[GGA-PBE] Cr11MnAsP6 (Pm, no. 6): net magnetic moment = 0.57 μB/atom
[GGA-PBEsol] Mn2NiCdSb2 (R3m, no. 160): net magnetic moment = 1.24 μB/atom
[GGA-PBEsol] LaNiCoGe2 (I-4m2, no. 119): net magnetic moment = 0.25 μB/atom
[GGA-PBE] ZrMnP (Pnma): net magnetic moment = 0.65 μB/atom; vs lab value: saturation moment per atom 0.6333 μB (orthorhombic TiNiSi-type, single crystal, 50 K, magnetometry)
[r2SCAN0+D4] NaNdS2 (R-3m), -1% biaxial strain in the (0001) plane: net magnetic moment = 0.75 μB/atom
[LDA] CdMnPI (Cm, no. 8), (001) in-plane biaxial strain of -1%: net magnetic moment = 0.00 μB/atom
[SCAN] CoCuAl (F-43m, no. 216), (111) in-plane biaxial strain of +1.5% (remark: doubtful: the cells may be in different spin or electronic states, so their differences needn't come from the stated change): net magnetic moment = 0.54 μB/atom
[LDA] full-Heusler Co2FeIn: net magnetic moment = 1.31 μB/atom
[GGA-PBE] hexagonal Laves phase HfFe2, uniaxial strain ∥ [0001]: +1.5%: net magnetic moment = 1.02 μB/atom; vs lab value: unstrained HfFe2 (MgCu2 type, Fd-3m): saturation moment per atom 0.973 μB
[GGA-PBEsol] ReRu2Si (Fm-3m), on the lattice of CrRu2Si: net magnetic moment = 0.21 μB/atom
[GGA-PBE] Co2PbSb (Amm2, no. 38): net magnetic moment = 0.00 μB/atom
[PBE+U] FeNi7Ge4O16 (P-1, no. 2): net magnetic moment = 0.07 μB/atom
[PBE+U] Ca2Mg2MnO5 (R-3m, no. 166): net magnetic moment = 0.00 μB/atom
[WC] Co2GeSi (P4/mmm): net magnetic moment = 0.20 μB/atom
[vdW-DF-C09] YCo5 (P6/mmm, no. 191), (0001) in-plane biaxial strain of -1.5%: net magnetic moment = 1.07 μB/atom; vs lab value: unstrained YCo5 (CaCu5 type, P6/mmm): saturation moment per atom 1.39 μB (4.2 K)
[GGA-PBEsol] GdP (Fm-3m): net magnetic moment = 3.49 μB/atom
[GGA-PBEsol] MnFe2Pd4Ni5 (Pmm2, no. 25), (001) in-plane biaxial strain of -2%: net magnetic moment = 1.19 μB/atom
[LDA] PdNi3 (Pmmm, no. 47): net magnetic moment = 0.59 μB/atom; vs lab value: Ni0.75Pd0.25 (alloy, Fm-3m): saturation moment per atom 0.59 μB
[GGA-PBEsol] MnFe4Pd5 (P2/m), on the lattice of MnFe4Ni5: net magnetic moment = 1.31 μB/atom
[GGA-PBEsol] ErNi4In (F-43m, no. 216), at the lattice parameters of ErNi4Au (remark: doubtful: the run may have ended in a false, metastable or unconverged electronic or spin state): net magnetic moment = 0.48 μB/atom
[GGA-PBEsol] Hf3VS8, 2D sheet: net magnetic moment = 0.08 μB/atom
[GGA-PBEsol] lithium nitridoferrate(III) (Ibam, no. 72), P = 8 GPa: net magnetic moment = 0.06 μB/atom
[PBE+U] cesium manganese triiodide (P6_3/mmc, no. 194), under biaxial strain of -3.6% in the (0001) plane, other dimensions fixed: net magnetic moment = 0.00 μB/atom
[rVV10] rhombohedral chromic chloride: net magnetic moment = 0.75 μB/atom; vs lab value: saturation moment per atom 0.75 μB (rhombohedral low-temperature phase, in a saturating field, 2 K, magnetization)
[GGA-PBE] barium monoferrite (BaFe2S4), uniaxial strain ∥ [100]: +2%: net magnetic moment = 0.00 μB/atom
[PBE+D3(BJ)] BiVS4 (P2/m, no. 10), at the lattice parameters of BiVSe4: net magnetic moment = 0.03 μB/atom
[r²SCAN] Fe2Ru3Ni3 (Pmmm), +1.2% uniaxial strain along [010]: net magnetic moment = 0.99 μB/atom
[GGA-PBE] Fe2Pt3Co3 (P-4m2, no. 115): net magnetic moment = 1.50 μB/atom
[GGA-PBE] NiFe (R-3m), +1.6% biaxial strain in the (0001) plane, other dimensions held: net magnetic moment = 1.65 μB/atom; vs lab value: unstrained Fe0.5Ni0.5 (alloy, Fm-3m): saturation moment per atom 1.56 μB (single crystal, 300 K, disordered, volume magnetization)
[LDA] Fe2PtNi (Pmmm, no. 47), (001) in-plane biaxial strain of +1%: net magnetic moment = 1.56 μB/atom
[GGA-PBE] CuNiRh2F12 (P-1) (remark: doubtful): net magnetic moment = 0.31 μB/atom
[RPBE] dimanganese arsenide (P4/nmm, no. 129): net magnetic moment = 0.00 μB/atom